First-principles data

Crystal, Space group, Case, Functional, Result, lab value
InAs, -, -, GGA-PBE, cell volume per atom 30 Å³ per atom, volume = 27.79 Å³/atom (diffraction)
monoclinic W2Mo5, C2/m, "(100) slab, 14.0 Å thin film", GGA-PBEsol, mean nearest-neighbour (NN) spacing 2.608 Å; film thickness (nucleus to nucleus) 12.82 Å; shortest interatomic distance 2.447 Å, -